DFT (PBE) run on ordered Zr0.5Ti0.5O2 in P21/m, No. 11 finished: V/N = 11.2 A^3/atom
DFT (PBEsol) run on V2O3 in R-3m, No. 166 finished: V/N = 18.1 A^3/atom; vs experiment: V2O3 (R-3c): volume = 9.86 Å³/atom (diffraction)
PW91 run on ordered In0.5Ga0.5As in P3m1, No. 156 finished: V/N = 26.6 A^3/atom
DFT (PBEsol) run on t-ZrO2, -1% uniaxial strain along [100] finished: V/N = 11.1 A^3/atom; vs experiment: unstrained ZrO2 (P42/nmc): volume = 11.16 Å³/atom (diffraction)
MACE-MPA-0 (machine-learned potential) run on CrCoAs2 in Pmc21, No. 26 finished: V/N = 14.3 A^3/atom
PET-OMat-S (machine-learned potential) run on LiVSe2 in R-3m, No. 166, at 6 GPa finished: V/N = 16.8 A^3/atom
MACE-MPA-0 (machine-learned potential) run on BiVO4 in P-4m2, No. 115, at 20 GPa finished: V/N = 10.6 A^3/atom; vs experiment: BiVO4 (Pbcn) at ambient pressure: volume = 13.51 Å³/atom (diffraction)
rev-vdW-DF2 run on TlSe-type In0.5Ga0.5Se in I4/mcm, No. 140 finished: V/N = 25.6 A^3/atom
DFT (PBEsol) run on CuBiS2 in P3m1, at 6 GPa finished: V/N = 20.8 A^3/atom; vs experiment: CuBiS2 (Pnma) at ambient pressure: volume = 21.85 Å³/atom (diffraction)
PET-OMat-S (machine-learned potential) run on CuZnO2 in P-4m2, No. 115, +1% biaxial strain in the (001) plane finished: V/N = 12.0 A^3/atom
DFT (PBEsol) run on In4GaAsSb4 in R-3m finished: V/N = 25.6 A^3/atom
DFT (PBEsol) run on VFeO3 in R32, No. 155 finished: V/N = 9.8 A^3/atom
DFT (PBEsol) run on Ti4Pt3NiGe4 in R3m, No. 160 finished: V/N = 16.6 A^3/atom
DFT (PBEsol) run on Ga7P6As in Cm, No. 8 finished: V/N = 20.4 A^3/atom
DFT (PBEsol) run on Li2PdH2 in I4/mmm, No. 139 finished: V/N = 9.5 A^3/atom
MACE-MPA-0 (machine-learned potential) run on NbSi4C5 in P3m1, No. 156 finished: V/N = 11.4 A^3/atom
MACE-MPA-0 (machine-learned potential) run on Be2TaScSi2 in P-3m1, at 4 GPa finished: V/N = 12.9 A^3/atom
PET-OMat-S (machine-learned potential) run on Fe3NiO4 in Pmmm, No. 47, -1% biaxial strain in the (001) plane finished: V/N = 10.3 A^3/atom
DFT-LDA run on ordered Ta0.5Nb0.5Co3 in P4/mmm, No. 123 finished: V/N = 11.2 A^3/atom
CHGNet 0.3.0 (machine-learned potential) run on CoCuAl3 in I4mm finished: V/N = 13.2 A^3/atom
PET-OMAD-S (machine-learned potential) run on Cd2ZnS2Se in I-4m2 finished: V/N = 23.8 A^3/atom
PBE+D3(BJ) run on WMoS2Se2 in P-6m2, No. 187, +1.5% uniaxial strain along [1-100] finished: V/N = 18.7 A^3/atom
DFT-LDA run on Ge2SbGaS5 in P3m1, No. 156 finished: V/N = 19.4 A^3/atom
SevenNet-l3i5 (machine-learned potential) run on wurtzite ZnSe in P63mc finished: V/N = 23.7 A^3/atom; vs experiment: volume = 22.39 Å³/atom (diffraction)
PBE+D3(BJ) run on BaAl4 in I4/mmm, at 1 GPa finished: V/N = 22.5 A^3/atom
PET-OMat-S (machine-learned potential) run on PdAuZn2Ge2 in R3m, No. 160 finished: V/N = 18.7 A^3/atom
r2SCAN meta-GGA run on SrSnBi2 in I4/mmm, No. 139 finished: V/N = 31.5 A^3/atom
PBE+D3(BJ) run on ZrSn3Se8 in P-3m1, No. 164, -1.5% uniaxial strain along [1-100] finished: V/N = 25.1 A^3/atom
PET-MAD-S 1.6 (machine-learned potential) run on Ga2Al2N3As in Cm, +3% biaxial strain in the (010) plane finished: V/N = 13.8 A^3/atom
LAK run on cubic CaTiO3 in Pm-3m, No. 221, at 6 GPa finished: V/N = 11.4 A^3/atom; vs experiment: CaTiO3 (Pnma) at ambient pressure: volume = 11.18 Å³/atom (298 K, diffraction)
PBE+D3(BJ) run on Bi7AsSe4 in P3m1, No. 156 finished: V/N = 29.0 A^3/atom
DFT (PBEsol) run on ordered Hf0.5Zr0.5O2 in P21, No. 4, +1.2% biaxial strain in the (010) plane finished: V/N = 11.6 A^3/atom